Computed values

We ran SevenNet-0 (machine-learned potential) on ScPt2In (Fm-3m) and found that its V/N is 18.0 Å³/atom. When intermetallic NiTa (P4/nmm, #129) is calculated with DFT-LDA, the Debye temperature from elastic wave velocities is 340.6 K. When AlAgCl$_{3}$Br (P1, #1) is calculated with HSE06 hybrid DFT, the calculated minimum vertical band gap is 5.117 eV. We ran SCAN+rVV10 on magnesium rhodium nickel carbide (MgRh$_{2}$NiC) (P4/mmm, #123) and found that its V/N is 12.1 Å³/atom. We ran HSE06 hybrid DFT on AgCuAl (P-6m2) (remark: without LO-TO splitting) and found that its highest phonon wavenumber at q = 0 (without LO–TO splitting) is 278 cm^-1. When gamma′-trinickel aluminide is calculated with AM05, the calculated band gap is 0.00 eV. Experimentally, Ni3Al (Pm-3m) has a band gap of 0 eV (Cu3Au type, a metal, no gap). We ran RPA@r2SCAN on RbLi2F3 (I4/mmm) and found that its formation energy per atom is -3.05 eV per atom. We ran DD-RSH-CAM on rubidium thallium indium chloride (RbTlIn$_{2}$Cl$_{4}$) (P2/m, #10) and found that its calculated minimum vertical band gap is 3.700 eV. When intermetallic TaRh (P4/mmm, #123) (in the TaPt lattice) is calculated with MS2, the average DOS within approximately ±0.2 eV of the Fermi level is 0.825 states/eV per atom and the ⟨v$_{F}$⟩ is 6.288 10⁵ m/s. When CsRbCd2P2 (P-3m1) (on the lattice of CsKCd2P2) is calculated with r2SCAN meta-GGA, the average nearest-neighbor distance is 2.933 angstrom and the ⟨d⟩ from the Rb site to its 12 NNs is 3.618 angstrom. When SrBaAl2 (Amm2) is calculated with WC (remark: doubtful: it includes the strain energy of another functional's geometry), the formation energy per atom is -0.15 eV per atom. We ran r2SCAN meta-GGA on barium strontium sulfide (Ba$_{2}$SrS$_{3}$) (Immm, #71) and found that its softest optical mode frequency at q = 0 (negative if unstable) is 77.85 cm^-1, its average electronic part of the relative permittivity is 4.357 and its long-wavelength index of refraction (isotropic average) is 2.087. We ran PET-OMat-S (machine-learned potential) on magnesium molybdenum nitride (MgMoN$_{2}$) (P6$_{3}$/mmc, #194) (-1% [0001] uniaxial strain) and found that its V/N is 9.7 Å³/atom. As measured, unstrained MgMoN2 (P63/mmc) has a volume of 9.68 Å³/atom (298 K, diffraction). When strontium zinc oxide (Sr$_{2}$Zn$_{3}$O$_{5}$) (Immm, #71) is calculated with HISS, the V/N is 12.8 Å³/atom. When scandium titanium ruthenium silicide (Sc$_{2}$TiRu$_{3}$Si$_{3}$) (Amm2, #38) is calculated with HSE06 hybrid DFT, the formation energy per atom is -1.07 eV per atom. We ran r2SCAN meta-GGA on Al$_{7}$P$_{6}$Sb (R3m, #160) and found that its formation energy per atom is -0.64 eV per atom.